DFT results

Formula & Symmetry & Case & measured & Functional & Remark & Result \\
\hline
Co$_{2}$Ge & P$\bar{3}$m1 & - & Co2Ge (hexagonal, P63/mmc): density 8.91 g/cm³ & DFT (r2SCAN) & - & calculated density 9.19 g/cm^3; cohesive energy per atom 4.44 eV per atom; Fermi-level density of states 0.601 per eV per atom \\
Th2Al3Si & Pmm2 & - & - & DFT (r2SCAN) & - & rigidity modulus 58 GPa; Young's modulus 146 GPa \\
Ba$_{3}$CrO$_{6}$ & Cmc2$_{1}$ & - & - & DFT (r2SCAN) & - & net spin moment 0.00 μ_B/atom \\
Mn$_{2}$ZnN & Cmcm & double counting: fixed, bands: r2scan, kelvin: 600 & - & r2SCAN+DMFT at 600 K with a fixed double counting & - & magnetic-ion character at the poorer band edge in DMFT, set to 0 if gapless or if a wide band determines the gap 0.00 %; mean long-time local moment on manganese in dynamical mean-field theory 2.53 μ_B \\
half-Heusler LiZnP & - & - & - & DFT (r2SCAN) & - & structural energy difference, ZrBeSi prototype minus this structure 113 meV per atom \\
Cd2Si2Sb3P & C2 & - & - & G0W0@r2SCAN & - & lowest direct QP gap from one-shot GW starting from r2SCAN 1.10 eV; ΔE$_{g}$ (direct minus fundamental, G0W0 from r²SCAN) 0.00 eV \\
LaRhPdGe$_{2}$ & P4/nmm & - & - & DFT (r2SCAN) & - & V/N 19.0 Å³ per atom \\
Sr4FeIrO8 & Cmmm & - & - & DFT (r2SCAN) & - & V/N 13.8 Å³ per atom \\
(10$\bar{1}$) Al$_{2}$VO$_{5}$ surface & C2/c & - & - & DFT (r2SCAN) & may be polar & surface energy per unit area 1.31 J/m2 \\
(101) Ba$_{2}$CdTe$_{3}$ surface & Pnma & - & - & r2SCAN+rVV10 & - & surface energy per unit area 0.48 J/m2 \\
Sr3VO6 & Cm & - & - & hybrid DFT (HSE06) & - & max. atomic moment 0.49 μ_B; magnetization 0.00 T; energy of the lowest non-ferromagnetic order relative to the ferromagnetic state -5 meV per magnetic atom \\
hexagonal W$_{2}$N$_{3}$ & - & - & - & DFT (r2SCAN) & - & V/N 11.5 Å³ per atom \\
LaAsTe & Pnma & - & - & DFT (r2SCAN) & - & rigidity modulus 37 GPa; Young's modulus 92 GPa \\
NaIrF$_{5}$ & C2/c & - & - & DFT (r2SCAN) & - & formation enthalpy -2.09 eV per atom \\
Ce2Rh4Pt2B & P4/mmm & (111) surface & - & DFT (r2SCAN) & - & surface energy per unit area 1.86 J/m2 \\
Bi$_{2}$AsS & R$\bar{3}$m & - & - & r2SCAN+rVV10 & - & net spin moment 0.00 μ_B/atom \\
YPaC2 & R-3m & - & - & DFT (r2SCAN) & - & V/N 16.7 Å³ per atom \\
Sc$_{3}$CuO & Cmcm & - & - & DFT (r2SCAN) & - & rigidity modulus 55 GPa; Young's modulus 140 GPa \\
Ti2NbSi & P42/n & - & - & DFT (r2SCAN) & - & calculated density 5.43 g/cm^3; E$_{hull}$ (compound itself excluded from the hull) 43 meV per atom; cohesive energy per atom 5.60 eV per atom; Fermi-level density of states 0.65 per eV per atom \\
MgBeSe$_{2}$ & Pna2$_{1}$ & - & - & DFT (r2SCAN) & - & bulk modulus B 62 GPa \\
Na3Ca3AlAs4 & P63mc & - & - & r2SCAN+rVV10 & - & net spin moment 0.00 μ_B/atom \\
(111) ErNiGeSi$_{2}$ surface & Cmmm & no spin & - & DFT (r2SCAN) & - & surface energy per unit area 1.39 J/m2 \\
Mn$_{3}$Nb$_{6}$O$_{11}$ & P$\bar{3}$m1 & - & - & r2SCAN+U & - & calculated bandgap 0.59 eV \\
YAG (Y3Al5O12) & Ia-3d & - & band gap 8.0 eV, density 4.55 g/cm³ (cubic, synthetic) & hybrid DFT (HSE06) & - & calculated direct band gap 6.29 eV; calculated density 4.57 g/cm^3; E$_{hull}$ (compound itself excluded from the hull) -26 meV per atom \\